Simulation summary

Compound; Space group; System; lab value; Theory; Remark; Result
HfZrN2; P-6m2; -1.2% equibiaxial strain in (0001); -; DFT-PBEsol; -; "electronic density of states near the Fermi level (within about 0.2 eV) 0.267 states/eV per atom; elastic strain energy 6.724 meV per atom; mean biaxial stress (tension positive) -7.606 GPa"
B2 CoAl; Pm-3m; -; density = 6.04 g/cm³ (cubic, theoretical density), a = 2.86 Å; DFT-PBE; -; "theoretical density 6.117 g cm⁻³; nearest-neighbor distance averaged over all atoms 2.474 angstrom; unit cell dimension a 2.857 angstrom; average nearest-neighbor distance at the 8-coordinate Al site 2.474 angstrom"
NbMnCoAl; F-43m; -1% equibiaxial strain in (001); -; PBEsol0; doubtful: it includes the strain energy of another functional's geometry; elastic strain energy -1.510 meV per atom
TiPdSi2; P4/mmm; on the lattice of TiNiSi2; -; DFT-PBEsol; -; "nearest-neighbor distance averaged over all atoms 2.571 angstrom; average nearest-neighbor distance at the 12-coordinate Pd site 2.603 angstrom"
diamond-cubic Ge; Fd-3m; -; bulk modulus = 77.8 GPa (single crystal, 298 K, from single-crystal stiffnesses); DFT-r2SCAN; -; B0 72 GPa
MgGa2SiO6; P-6m2; at a pressure of 1.5 GPa; -; HSE03; -; calculated bandgap energy 1.68 eV
hexagonal diamond Si; P63/mmc; +2.4% uniaxial strain along [0001], other dimensions held; unstrained Si (phase not stated): hole mass = 0.16 m_e (lowest hole mass); GFN1-xTB (tight binding); -; "direction-averaged hole mass mh (harmonic mean) 0.381 m0; elastic strain energy 6.404 meV per atom; tension-positive uniaxial stress 3.765 GPa"
Zn2SiO4; Pbam; -; Zn2SiO4 (R-3): formation enthalpy = -1636.7 kJ/mol (298 K); PBE+D4; doubtful: it includes the strain energy of another functional's geometry; ΔEf -1.96 eV per atom
TaNb3As2P2; Cm; +0.5% equibiaxial strain in (001); -; DFT-PBEsol; -; "largest P–ligand distance in the first coordination shell 2.544 angstrom; ε⊥ (normal to the (001) plane) -0.419 %"
BaSrCr2O6; Fm-3m; +3% biaxial strain in the (001) plane; -; DFT-PBEsol; -; mean atomic volume 11.7 Å³/atom
Ba2ZrSnO6; P4/mmm; -; BaZr0.5Sn0.5O3 (alloy, Pm-3m): band gap = 4.2 eV (UV-vis diffuse reflectance at room temperature); HSE06@PBE; -; calculated bandgap energy 3.98 eV
Bi2TeI2; -; ultrathin sheet; -; PW91; -; electronic density of states near the Fermi level (within about 0.2 eV) 0.569 states/eV per atom
Ge2SSe; Pmn21; (010) biaxial strain, ε∥ = +2.4%, ε⊥ = 0; -; rev-vdW-DF2; -; "elastic strain energy 6.999 meV per atom; mean biaxial stress (tension positive) 2.108 GPa"
SnGeTe2; -; ultrathin sheet, biaxial strain ε∥ = +2%; -; GLLB-SC; -; direction-averaged hole mass mh (harmonic mean) 0.151 m0
2H-GaS; -; +1.5% equibiaxial strain in (0001); -; PET-OMAD-S+D3(BJ) (machine-learned potential); -; lowest Γ-point phonon frequency excluding acoustic modes (imaginary reported as negative) 27.22 cm-1
SnPtS4; C2/m; -; -; DFT (LDA); -; electron band mass 0.42 m0